{"formula": "BiRuFe2O6", "sg": "R3", "xc": "CHGNet 0.3.0 (machine-learned potential)", "lowest optical-branch frequency at the BZ center (negative for an imaginary mode) [cm-1]": 69.87}
{"formula": "half-Heusler HfPtGe", "sg": "F-43m", "xc": "AM05", "lowest optical-branch frequency at the BZ center (negative for an imaginary mode) [cm-1]": 170.5}
{"formula": "TiS2", "sg": "P-3m1", "case": "+1.5% biaxial strain in the (0001) plane", "xc": "LDA", "lowest optical-branch frequency at the BZ center (negative for an imaginary mode) [cm-1]": 164.4}
{"formula": "ZnAl6SiN8", "sg": "Pm", "case": "+1.5% biaxial strain in the (010) plane", "xc": "PBE", "lowest optical-branch frequency at the BZ center (negative for an imaginary mode) [cm-1]": 165.6, "average high-frequency dielectric constant": 4.796}
{"formula": "Cs2PdI6", "sg": "Fm-3m", "xc": "PBE", "lowest optical-branch frequency at the BZ center (negative for an imaginary mode) [cm-1]": 20.41}
{"formula": "tetragonal IrCuAl4", "sg": "P4/mmm", "xc": "MACE-MPA-0 (machine-learned potential)", "lowest optical-branch frequency at the BZ center (negative for an imaginary mode) [cm-1]": 92.63}
{"formula": "rhombohedral Zn2SeTe", "sg": "R3m", "case": "+1% biaxial strain in the (0001) plane", "xc": "LDA", "lowest optical-branch frequency at the BZ center (negative for an imaginary mode) [cm-1]": 42.02}
{"formula": "Cd2ZnCl6", "case": "sheet, +2.4% biaxial strain in its plane", "xc": "SevenNet-0 (machine-learned potential)", "lowest optical-branch frequency at the BZ center (negative for an imaginary mode) [cm-1]": 40.67}
{"formula": "trigonal Cd2AsCl", "sg": "P3m1", "xc": "PBEsol", "lowest optical-branch frequency at the BZ center (negative for an imaginary mode) [cm-1]": 25.00}
{"formula": "cubic Cd3In", "sg": "Pm-3m", "xc": "rev-vdW-DF2", "lowest optical-branch frequency at the BZ center (negative for an imaginary mode) [cm-1]": 56.49}
{"formula": "SiGe", "sg": "Pmma", "case": "-1.6% uniaxial strain along [001]", "xc": "PET-MAD-S 1.6 (machine-learned potential)", "lowest optical-branch frequency at the BZ center (negative for an imaginary mode) [cm-1]": 109.2}
{"formula": "2H-SiC", "sg": "P63mc", "case": "+1.5% shear strain between [1-100] and [0001]", "xc": "PBEsol", "lowest optical-branch frequency at the BZ center (negative for an imaginary mode) [cm-1]": 253.3, "average high-frequency dielectric constant": 7.160, "directionally averaged long-wavelength refractive index": 2.676, "observed": "unstrained SiC (2H, P63mc): refractive index = 2.6686 (at 500 nm); unstrained SiC (P63mc): electronic permittivity = 6.84 (along c, long-wavelength limit of Cauchy fit to measured indices)"}
{"formula": "orthorhombic GeSi3O8", "sg": "Pmmm", "case": "+2.25% shear strain between [001] and [100]", "xc": "rigid-ion Morse (force field)", "lowest optical-branch frequency at the BZ center (negative for an imaginary mode) [cm-1]": 130.2}
{"formula": "hexagonal CoSb6Se2", "sg": "P-62m", "xc": "LDA", "lowest optical-branch frequency at the BZ center (negative for an imaginary mode) [cm-1]": -100.0}
{"formula": "trigonal CaHfS3", "sg": "P3m1", "xc": "PET-MAD-S 1.6 (machine-learned potential)", "remark": "doubtful: it relaxed to a cell whose proportions differ from the given one's by over 8%", "lowest optical-branch frequency at the BZ center (negative for an imaginary mode) [cm-1]": 95.88}
{"formula": "orthorhombic BN", "sg": "Fmm2", "case": "+4.5% biaxial strain in the (010) plane, other dimensions held", "xc": "GFN1-xTB (tight binding)", "lowest optical-branch frequency at the BZ center (negative for an imaginary mode) [cm-1]": 663.1}
{"formula": "tetragonal SnSiO4", "sg": "I-4", "xc": "PBE", "lowest optical-branch frequency at the BZ center (negative for an imaginary mode) [cm-1]": 120.4}
{"formula": "SnS", "case": "two-dimensional structure, on the lattice of SnSe", "xc": "LDA", "lowest optical-branch frequency at the BZ center (negative for an imaginary mode) [cm-1]": 50.57}
{"formula": "orthorhombic FeCoPt2", "sg": "Pmmm", "xc": "SevenNet-0 (machine-learned potential)", "lowest optical-branch frequency at the BZ center (negative for an imaginary mode) [cm-1]": 74.67}
{"formula": "Na4TiP2O9", "sg": "Cmme", "case": "+2% uniaxial strain along [001]", "xc": "PET-OMAD-S (machine-learned potential)", "lowest optical-branch frequency at the BZ center (negative for an imaginary mode) [cm-1]": -99.12}
{"formula": "tetragonal Pb4SSe3", "sg": "P4/mmm", "case": "-3% uniaxial strain along [001]", "xc": "PBEsol", "lowest optical-branch frequency at the BZ center (negative for an imaginary mode) [cm-1]": 11.11}
{"formula": "trigonal HgO", "sg": "P3221", "case": "-1.5% biaxial strain in the (0001) plane", "xc": "LDA", "lowest optical-branch frequency at the BZ center (negative for an imaginary mode) [cm-1]": 37.78}
{"formula": "orthorhombic BiVO4", "sg": "Cmmm", "xc": "PBEsol", "lowest optical-branch frequency at the BZ center (negative for an imaginary mode) [cm-1]": -420.8}
{"formula": "tetragonal SbSe3", "sg": "P4/mmm", "xc": "PBEsol", "lowest optical-branch frequency at the BZ center (negative for an imaginary mode) [cm-1]": 39.41}
{"formula": "hexagonal PbSnAs2", "sg": "P-6m2", "xc": "PET-MAD-S 1.6 (machine-learned potential)", "lowest optical-branch frequency at the BZ center (negative for an imaginary mode) [cm-1]": -47.56}
{"formula": "tetragonal CdAl7", "sg": "P4/mmm", "xc": "PBEsol", "lowest optical-branch frequency at the BZ center (negative for an imaginary mode) [cm-1]": 92.31}
{"formula": "orthorhombic W3MoO12", "sg": "Pmm2", "case": "+0.8% biaxial strain in the (001) plane", "xc": "PET-MAD-S 1.6 (machine-learned potential)", "lowest optical-branch frequency at the BZ center (negative for an imaginary mode) [cm-1]": -196.9}
{"formula": "CuPt-ordered GaAlAs2", "case": "-0.75% uniaxial strain along [0001]", "xc": "GFN1-xTB (tight binding)", "lowest optical-branch frequency at the BZ center (negative for an imaginary mode) [cm-1]": 42.59}
{"formula": "tetragonal ScNbO4", "sg": "P-4m2", "case": "at 6 GPa", "xc": "PBEsol", "lowest optical-branch frequency at the BZ center (negative for an imaginary mode) [cm-1]": -128.4, "average high-frequency dielectric constant": 6.889}
{"formula": "tetragonal AgO", "sg": "P42/mmc", "case": "+0.75% biaxial strain in the (001) plane", "xc": "PBEsol", "lowest optical-branch frequency at the BZ center (negative for an imaginary mode) [cm-1]": 120.0}
{"formula": "trigonal InGa3Se2S2", "sg": "P3m1", "xc": "r2SCAN+D4", "lowest optical-branch frequency at the BZ center (negative for an imaginary mode) [cm-1]": 18.84}
{"formula": "PbSe", "case": "two-dimensional structure", "xc": "RPBE", "lowest optical-branch frequency at the BZ center (negative for an imaginary mode) [cm-1]": 20.25}